Calculated properties

Ag4CuNiSn2 (space group Pm, no. 6)
functional: PET-OMat-S (machine-learned potential)
remark: without LO-TO splitting
highest optical phonon frequency at Γ: 173 cm-1

rock-salt barium monosulfide, biaxial ε_∥ = +1.5%, (001) plane
functional: GGA-PBEsol
direction-averaged hole mass m_h (harmonic mean): 0.528 mₑ
E(ε) − E(0): 4.794 meV per atom
mean in-plane stress (negative in compression): 1.570 GPa

PbSnCl4 (space group R-3m, no. 166), biaxial ε_∥ = -2.4%, (11-20) plane
functional: PBE0@PBE
theoretical lowest direct band-gap energy E_dir: 4.753 eV

Ni8GeSi7 (space group Pm, no. 6), under uniaxial strain of +1.5% in the [100] direction
functional: GGA-PBE
remark: doubtful
E(ε) − E(0): 1.344 meV per atom

In2AlN3 (space group Cmc2_1, no. 36)
functional: GGA-PBE
length of lattice vector a: 10.29 Å
b-axis length: 5.924 Å
cell length c: 5.500 Å
density ρ: 5.914 g/cm^3
mean NN distance: 1.998 Å

Fe2Co3Pt3 (space group P-4m2)
functional: GGA-PBE
DOS near E_F (about ±0.2 eV): 0.814 states/eV per atom
spin polarization around the Fermi energy: -55.29 %
maximum local spin moment: 2.986 Bohr magnetons

FeAg (space group Cmmm, no. 65)
functional: GGA-PBEsol
remark: doubtful
spin polarization around the Fermi energy: -64.20 %

scheelite-type potassium tetraoxoruthenate(VII), biaxial ε_∥ = +3%, (110) plane
functional: GGA-PBEsol
net spin moment: 0.17 μB/atom

PbSb2S2Te2 (space group R3m, no. 160)
functional: rev-vdW-DF2
E_form: -0.10 eV/atom

YSc2In2N5 (space group R-3m, no. 166)
functional: GGA-PBEsol
length of lattice vector a: 3.280 Å
cell length c: 39.78 Å
density ρ: 6.431 g/cm^3
mean NN distance: 2.292 Å
d_min(Y–first shell): 2.373 Å
longest Y–neighbour distance in the first coordination sphere: 2.373 Å

Hf3GeO8 (space group Pmm2, no. 25)
functional: r²SCAN
remark: doubtful
direction-averaged hole mass m_h (harmonic mean): 1.838 mₑ

andalusite (Al2SiO5), biaxial ε_∥ = -0.75%, (001) plane
functional: MACE-MPA-0 (machine-learned potential)
V/N: 11.0 Å3/atom
experiment: unstrained Al2SiO5 (Pnnm): volume = 10.71 Å³/atom (295 K, diffraction)